DFT results

Compound; Space group; System; Theory; Remark; Result; experiment
NiCoGeSi(010); Pmc2_1, No. 26; 11.6 Å thick; r2SCAN; -; specific surface energy 2.15 J/m^2; -
TaSiC2; R3m; (11-20) surface, 4.8 Å film; optB88-vdW; doubtful: it includes the strain energy of another functional's geometry; specific surface energy 2.16 J/m^2; -
IrO2; P42/mnm; (110) surface, 6.3 Å film; PBEsol; -; specific surface energy 1.66 J/m^2; -
Li3Au; Fm-3m, No. 225; substitutional Ag impurity at the Au site (Ag_{Au}), 1/8 substitution; PBE; -; electronic density of states near the Fermi level (within about 0.4 eV) 0.341 states/eV per atom; -
ordered Hf0.25Ti0.75; Imm2, No. 44; -; PBEsol; doubtful: it includes the strain energy of another functional's geometry; ΔH_f 0.04 eV atom⁻¹; -
Nb; -; (110)-oriented film, approx. thickness 12 Å, Fe instead of the outermost Nb; PBE; -; magnetic moment per atom 0.93 Bohr magnetons per atom; -
HfCaS3; R32, No. 155; -; HSE06@PBE; -; computed band gap E_g 2.78 eV; -
Bi4CdCaO12; Pm, No. 6; -; LDA; doubtful: it includes the strain energy of another functional's geometry; excess enthalpy over a mechanical mixture of Pmn21 CaBi2O6 and Pmn21 CdBi2O6 -1.609 meV per atom; -
Ni; I4/mmm, No. 139; -; PBE; -; computed band gap E_g 0.00 eV; Ni (Fm-3m): band gap 0 eV (a metal, no gap)
Se; P3_121, No. 152; neutral lattice vacancy (V_{Se}), (0001)-oriented, in-plane biaxial strain of -1%, supercell size 27 atoms; PBEsol; -; computed ε(lowest unoccupied) − ε(highest occupied) 0.000 eV; -
NaLaZrTiO6; P2/m; -; PBE; -; ΔH_f -3.06 eV atom⁻¹; -
Mn3Sn; P63/mmc; (0001) surface, 8.6 Å film; PBE; -; magnetic moment per atom 1.76 Bohr magnetons per atom; -
ordered Ge0.5Si0.5O2(100); P-42_1m, No. 113; 6.5 Å thick; PBEsol; -; VBM depth below vacuum 8.50 eV; -
alpha2-ZnAu3; -; substitutional In impurity at the Au site (In_{Au}) (site 3 of 3), dopant: In, 4.17%; PBE; -; electronic density of states near the Fermi level (within about 0.4 eV) 0.261 states/eV per atom; -
ZrO2; P42/nmc; (100) surface, 5.4 Å film; PBEsol; -; electron affinity (EA) 2.32 eV; ZrO2 (phase not stated): electron affinity 2.5 eV
Al4TaTi(010); Amm2, No. 38; 5.8 Å thick; LDA; -; "mean nearest-neighbour (NN) spacing 2.715 Å; slab thickness between the outermost nuclei 4.102 Å; shortest interatomic contact 2.651 Å"; -
Tl3AsSe3; R3m, No. 160; neutral interstitial Tl (Tl_{i}), vs. pure elements, 28 atoms/cell; LDA; doubtful: it includes the strain energy of another functional's geometry; formation energy 0.27 eV; -
ordered PbZr0.5Ti0.5O3; Pmm2, No. 25; substitutional In impurity at the Pb site (In_{Pb}), 1/6 substitution; PBE; doubtful; largest single-site spin moment (m_max) 0.154 μB; -
ordered AgBr0.75Cl0.25; Pm-3m, No. 221; neutral vacancy on the Br sublattice (V_{Br}), 32 atoms per supercell; PBE; -; "average displacement of first-nearest-neighbor atoms away from the defect site -0.810 Å; largest displacement of a host atom 0.833 Å"; -
Hf2SeS3; -; sheet; vdW-DF-cx; doubtful: it includes the strain energy of another functional's geometry; ΔH_f -1.56 eV atom⁻¹; -
Ir2RuTiO8; Pmmm, No. 47; -; PBE; -; "cell parameter a 3.118 Å; b-axis lattice constant 6.446 Å; length of lattice vector c 6.450 Å"; -
WMoS4; P-6m2; under -3% of biaxial strain in the (0001) plane; PBE0; -; "computed widest band gap in the vicinity of the Fermi level 2.250 eV; computed ε(lowest unoccupied) − ε(highest occupied) 2.250 eV"; unstrained WMoS4 (alloy, P63/mmc): band gap 1.4 eV (photoluminescence at ambient conditions)
CoFe2O3; I4/mmm, No. 139; -; PBE; doubtful: it includes the strain energy of another functional's geometry; ΔH_f -0.88 eV atom⁻¹; -
ordered SnS1.5Se0.5; P3m1, No. 156; neutral Se-on-Sn antisite (Se_{Sn}) (next to 3 S and 3 Se), 24 atoms per supercell; LDA; -; "computed widest band gap in the vicinity of the Fermi level 0.565 eV; computed ε(lowest unoccupied) − ε(highest occupied) 0.565 eV"; -
Ti2GeSi3; C2; (100) surface, 6.3 Å film; PBEsol; -; vacuum work function 4.28 eV; -
ordered Sb0.5PAs0.5Ga; Imm2, No. 44; -; PBEsol; -; electronic density of states near the Fermi level (within about 0.2 eV) 0.162 states/eV per atom; -
Sn4C3Ge(11-20); P3m1, No. 156; 5.6 Å thick; PBE; -; "mean nearest-neighbour (NN) spacing 2.097 Å; slab thickness between the outermost nuclei 4.936 Å; shortest interatomic contact 1.328 Å"; -
GeSiN2O; Cm, No. 8; -; HSE06; -; "computed widest band gap in the vicinity of the Fermi level 5.208 eV; computed ε(lowest unoccupied) − ε(highest occupied) 5.208 eV"; -
TiGeSi; C2/c; (001) surface, 8.7 Å film; RPBE; -; electronic density of states near the Fermi level (within about 0.2 eV) 0.740 states/eV per atom; -
MgCdZn2S4; P3m1; (11-20) surface, 7.8 Å film; HSE06@PBE; -; VBM depth below vacuum 6.87 eV; -
VCu3Se2S2; Cmm2, No. 35; -; r2SCAN; doubtful: it includes the strain energy of another functional's geometry; excess enthalpy over a mechanical mixture of P-43m Cu3VSe4 and P-43m Cu3VS4 -2.364 meV per atom; -
NiTiSi2(100); Pmn2_1, No. 31; 7.6 Å thick; LDA; doubtful: it includes the strain energy of another functional's geometry; specific surface energy 1.80 J/m^2; -